DFT results

monoclinic RbAlAs [C2/m] | MS1 | directionally averaged hole effective mass (harmonic mean) 0.489 m0
rhombohedral NbWS4 [R-3m], (2,2) superlattice | r2SCAN+D3(BJ) | average DOS within approximately ±0.4 eV of the Fermi level 0.438 states/eV per atom
CsAlBiH [P3m1] | LDA | effective mass of electrons 0.07 m0
orthorhombic ordered Sn0.5Ge0.5S [Pmc21], (1,1) superlattice | WC | effective mass of electrons 0.33 m0
trigonal TiNbCo2Cu2 [P-3m1] | r²SCAN | cell volume per atom 12.7 A^3/atom
Ti2CuAl3 [P-6m2] | revTPSS | average DOS within approximately ±0.4 eV of the Fermi level 0.490 states/eV per atom
tetragonal BaO2 [I4/mmm] | MACE-MPA-0 (machine-learned potential) | cell volume per atom 17.4 A^3/atom; vs expt.: volume = 16.52 Å³/atom (diffraction)
hexagonal MoAs [P-6m2] | r²SCAN | average DOS within approximately ±0.4 eV of the Fermi level 0.447 states/eV per atom
trigonal Zr6Ge2N [P-31m] | r²SCAN | lattice parameter along the a axis 6.256 angstrom | lattice parameter c 5.442 angstrom | mass per unit volume 6.361 g/cc | average nearest-neighbor distance 2.414 angstrom | mean separation ⟨d⟩ between zirconium and its 3 closest neighbors 2.542 angstrom
trigonal TaPtSe3Te [P3m1] | LAK | average DOS within approximately ±0.4 eV of the Fermi level 0.332 states/eV per atom
rhombohedral CdHgC2N4 [R-3m], (2,2) superlattice | r2SCAN+D3(BJ) | effective mass of electrons 0.86 m0
orthorhombic GeC [Cmmm] | vdW-DF3-opt2 | calculated VBM–CBM gap 0.26 eV